{"compound": "WZ aluminum arsenide", "measured": "AlAs (F-43m): volume 22.67 Å³/atom (diffraction)", "method": "GFN1-xTB (tight binding)", "average volume per atom [A^3/atom]": 21.7}
{"compound": "zinc-blende GaSb", "space_group": "F-43m", "method": "PBE", "average volume per atom [A^3/atom]": 30.0}
{"compound": "rhombohedral NiCoO₂", "space_group": "R3̄m", "system": "uniaxial [0001] strain of +0.75%", "method": "PET-OMat-S (machine-learned potential)", "average volume per atom [A^3/atom]": 9.7}
{"compound": "nickeline (nickel arsenide)", "measured": "volume 14.07 Å³/atom (diffraction)", "method": "MACE-MPA-0 (machine-learned potential)", "average volume per atom [A^3/atom]": 14.6}